DFT results

1. hexagonal AlInSe3 (P6_3/mmc), at a pressure of 6 GPa: PBE average volume per atom 23.0 Å³/atom
2. orthorhombic TiSrO2Se (Pmm2), at a pressure of 2.5 GPa: HSE06 computed band gap 2.27 eV
3. BeZn2S2Te (Imm2): PBE ρ_calc 4.372 g cm⁻³, average nearest-neighbor distance ⟨d_NN⟩ 2.328 Å, cell parameter a 3.875 Å, unit-cell parameter b 3.919 Å, c-axis lattice parameter 16.58 Å, average nearest-neighbor distance at the 4-coordinate Be site 2.323 Å
4. Mn4IrCo6Si6 (Im-3m): PBE E_form -0.41 eV/atom
5. monoclinic TiO: GFN1-xTB (tight binding) (remark: doubtful: it relaxed to a cell whose proportions differ from the given one's by over 8%) DOS near E_F (about ±0.2 eV) 1.278 states/eV per atom
6. wurtzite Si0.5Ge0.5, +2.4% biaxial strain parallel to (10-10): PW91 computed band gap 0.15 eV; vs lab value: Si0.5Ge0.5 (alloy, amorphous): optical gap 1.43 eV (film, hydrogenated a-Si,Ge:H, about 50 at.% Ge, magnetron sputtered, Tauc plot)
7. monoclinic Sn2Ag3Au3 (Pm): PET-OMat-S (machine-learned potential) average volume per atom 19.6 Å³/atom
8. tetragonal Al2LuLaO6 (I-42m), +3% biaxial strain parallel to (001): PBEsol0 computed band gap 6.29 eV
9. PbSn4S5 (I4/mmm), -1.5% biaxial strain in the (001) plane: r2SCAN average volume per atom 24.2 Å³/atom
10. trigonal ordered ZnS0.5Te0.375Se0.125 (P3m1): PBE+D3(BJ) (remark: doubtful: it includes the strain energy of another functional's geometry) E_form -0.58 eV/atom
11. MnNbCl6 (P-31m): MACE-MPA-0 (machine-learned potential) (remark: doubtful: it includes the strain energy of another functional's geometry) E_form -1.28 eV/atom
12. ZnTiIr2 (Fm-3m): r2SCAN average volume per atom 14.1 Å³/atom
13. cubic SnBaO3 (Pm-3m), +1.5% biaxial strain parallel to (111): rigid-ion Morse (force field) average volume per atom 14.3 Å³/atom; vs lab value: unstrained SnBaO3 (Pm-3m): volume 13.87 Å³/atom (diffraction)
14. Mg2SnCdO4 (I4mm): PBEsol (remark: doubtful) directional harmonic mean hole mass ⟨1/m_h*⟩⁻¹ 1.915 m_0
15. tetragonal Al4CuRu (I422): PBEsol DOS near E_F (about ±0.2 eV) 0.509 states/eV per atom
16. orthorhombic Sc2YN3 (Cmcm): HSE06 (remark: doubtful: the step to a band edge, which was taken from another method's bands, may not hold here) computed band gap 0.99 eV
17. orthorhombic Sn6Fe3Mo3Zr (Cmm2): AM05 DOS near E_F (about ±0.4 eV) 0.726 states/eV per atom, spin polarisation near the Fermi level -26.76 %, largest local magnetic moment (spin contribution) 2.427 μB
18. trigonal PdPtFe (P3m1): PET-OMat-S (machine-learned potential) (remark: not the ground state) K_0 166 GPa
19. CoCl2, nanosheet, ε = +1.5% along the shortest lattice translation, zero transverse strain: PBEsol work function 6.04 eV
20. trigonal AuSbPBr (P3m1): PBE+D3(BJ) average volume per atom 25.3 Å³/atom
21. hexagonal HgS (P6_3mc): r2SCAN average volume per atom 26.2 Å³/atom; vs lab value: HgS (F-43m): volume 25.05 Å³/atom (diffraction)
22. RbTeSeO6 (Imma), on the lattice of CsTeSeO6: r2SCAN DOS near E_F (about ±0.4 eV) 0.086 states/eV per atom
23. cubic AlLaO3 (Pm-3m), under uniaxial strain of +3% in the [110] direction: PET-OMAD-S (machine-learned potential) E_strain 9.832 meV/atom, uniaxial stress (+ tensile, − compressive) 8.758 GPa
24. CuAu-ordered GaSb0.5As0.5: r2SCAN lowest zone-center optical phonon frequency (negative if imaginary) 67.29 1/cm